Computed values

Q: What does HSE12s give for Ga8N3P3Sb2 in Cm?
A: The average DOS within approximately ±0.4 eV of the Fermi level is 0.070 states/eV per atom.

Task: estimate the PBEsol result for a Sc₂Sb(101) slab in P4/nmm, tetragonal (14.7 Å thick layer).
Answer: work function Φ 2.8 eV

Q: What does r2SCAN give for a manganese substitutional on boron in zinc-blende BP (substitution level 1/27)?
A: The lattice constant a is 4.560 angstrom, the mean distance between the dopant and its 4 nearest neighbours is 2.110 angstrom and the per-atom volume change ΔV/V0 is 1.535 %.

Q: What does MACE-MPA-0 (machine-learned potential) give for VNiGe in P2₁/m, monoclinic?
A: The volume is 13 Å³ per atom.

Task: estimate the r2SCAN result for a titanium substitutional on bismuth (site 2 of 2) in Ca₂Bi₂O₇ in Imma, orthorhombic (substitution level 1/8) (remark: doubtful).
Answer: total spin moment ms of the cell 1 μB

Task: estimate the r2SCAN result for the (10-11) surface of Co in P6/mmm (9.8 Å film).
Answer: calculated bandgap energy 0.0 eV
Measurements on bulk Co (P63/mmc) find a band gap of 0 eV (a metal, no gap).

Task: estimate the rVV10 result for a sheet of YGaI4 in C2/m (3 layers).
Answer: cleaving energy 0.3 J m⁻²

Q: What does EAM (force field) give for a Heusler TiPd₂Al(110) slab (15.3 Å thick layer)?
A: The specific surface energy is 1.3 J m⁻².

Q: What does r2SCAN give for Na3Sr3Sb2Bi in P-62m?
A: The directionally averaged hole effective mass (harmonic mean) is 0.306 m₀.

Q: What does AM05 give for Hf₅Zr₂C₃N₄ in Cm, monoclinic?
A: The average DOS within approximately ±0.4 eV of the Fermi level is 0.243 states/eV per atom.

Task: estimate the r2SCAN result for a neutral Ti interstitial in Ba2Ti2O5 in P4/mmm (36-atom cell).
Answer: largest atomic shift in the host crystal 0.956 angstrom

Task: estimate the r2SCAN+D3(BJ)-ATM result for HfMoO₄ in I4₁/amd, tetragonal.
Answer: directionally averaged hole effective mass (harmonic mean) 2.046 m₀ and maximum spin magnetic moment on a single atom 1.443 μB